DFT (PBEsol) gives InAl4GaN6 [Cm, monoclinic] a hole mass (harmonic mean over directions) of 0.645 m_e, a shear modulus (Hill average) of 103.7 GPa, a Young's modulus (Hill average) of 262.5 GPa, a highest zone-centre vibration of the computed cell of 746.0 cm⁻¹, an energy of mixing from InGa5N6 and InAl5N6 in the P31m structure of -3.350 meV/atom and a Poisson's ratio (Hill average) of 0.266.

DFT-LDA gives GaAlSb2 [I-42d, tetragonal] (remark: without LO-TO splitting) a highest zone-center phonon of 320 cm-1.

optB86b-vdW gives ditin trisulfide [C2/m, monoclinic] a volume of 23.1 Å³/atom. As measured, Sn2S3 (Pnma) has a volume of 23.34 Å³/atom (diffraction).

N12 gives SrAuSb [P63/mmc, hexagonal] a computed band gap of 0.00 eV.

DFT (PBEsol) gives sodium tetrathioantimonate [P-43m, cubic] a computed smallest direct gap of 1.676 eV.

HSE06 hybrid DFT predicts that Cu2InGaS4 [I-4, tetragonal] (uniaxially strained by -0.75% along [110]) has a volume of 20.2 Å³/atom.

r2SCAN+SOC predicts that Hf2RhZn [P4/mmm, tetragonal] has a density of states within about 0.2 eV of the Fermi level of 0.543 states/eV per atom and a mean Fermi velocity of 4.361 10⁵ m/s.

DFT (PBEsol) gives PtPbF6 [R-3] (on the lattice of NiPbF6) a computed band gap of 2.06 eV.

HSE06 hybrid DFT gives Ti2MoB2 [P4/mbm] a formation energy of -0.75 eV/atom.

r2SCAN meta-GGA gives Ruddlesden-Popper dibarium stannate [I4/mmm, tetragonal] a computed band gap of 3.42 eV.

r2SCAN meta-GGA predicts that CuAg2C3N3S3 [Cm, monoclinic] (+2.4% biaxial strain parallel to (001)) has an energy relative to the unstrained cell of 3.075 meV/atom and a mean in-plane stress, positive in tension of 0.976 GPa.

PET-OMat-S (machine-learned potential) gives CsNa2Sb [Fm-3m, cubic] a shear modulus (Hill average) of 6.24 GPa, a Young's modulus (Hill average) of 16.64 GPa, an elastic constant C11 of 32.54 GPa, an elastic constant C12 of 8.67 GPa, an elastic constant C44 of 3.92 GPa and a Poisson's ratio (Hill average) of 0.333.

non-SCC DFTB (tight binding) predicts that silicon dioxide [P6322, hexagonal] (ε = +2.4% along [0001], all other strain components zero) (remark: without LO-TO splitting) has a highest zone-center phonon of 1194 cm-1. Experimentally, unstrained SiO2 (rutile (stishovite), P42/mnm) has a highest zone-centre phonon of 967 cm⁻¹ (Raman scattering).

r2SCAN+SOC gives CaTi2Ir2 [I4/mmm, tetragonal] (pressurized to 7.5 GPa) a density of states within about 0.2 eV of the Fermi level of 0.647 states/eV per atom.

DFT (PBEsol) gives PdAg3 [Pm-3m, cubic] a computed band gap of 0.00 eV.

BEEF-vdW predicts that Sc4TiVNi6 [C2/m, monoclinic] (pressurized to 10 GPa) has a density of states within about 0.4 eV of the Fermi level of 0.985 states/eV per atom.

r2SCAN meta-GGA predicts that NiAu2Si [I4/mmm] has a density of states within about 0.2 eV of the Fermi level of 0.513 states/eV per atom and a mean Fermi velocity of 6.038 10⁵ m/s.

SevenNet-0 (machine-learned potential) gives CaY2InS [P4/mmm, tetragonal] a lowest optical phonon at the zone centre (negative if imaginary) of 51.16 cm⁻¹.

EAM (force field) gives Ni5Al2 [R-3m, rhombohedral] a shear modulus (Hill average) of 35.92 GPa, a Young's modulus (Hill average) of 97.85 GPa, an elastic constant C11 of 203.9 GPa, an elastic constant C12 of 90.67 GPa, an elastic constant C13 of 62.83 GPa and an elastic constant C33 of 223.7 GPa.

DFT-LDA gives Cu2CdTiS4 [I-42m, tetragonal] a formation energy of -0.80 eV/atom.

PET-OMAD-S (machine-learned potential) predicts that Zr2O [P-3m1, trigonal] has a bulk modulus of 160 GPa.

PET-MAD-S 1.6+D3(BJ) (machine-learned potential) gives AlClBr2 [P1, triclinic] a formation energy of -1.59 eV/atom.

LAK gives Ti4GeC2Sb [P-6m2] a density of states within about 0.2 eV of the Fermi level of 0.509 states/eV per atom.

DSH predicts that CdIn2SiN4 [I-42m] (at 5 GPa) has a computed band gap of 1.92 eV.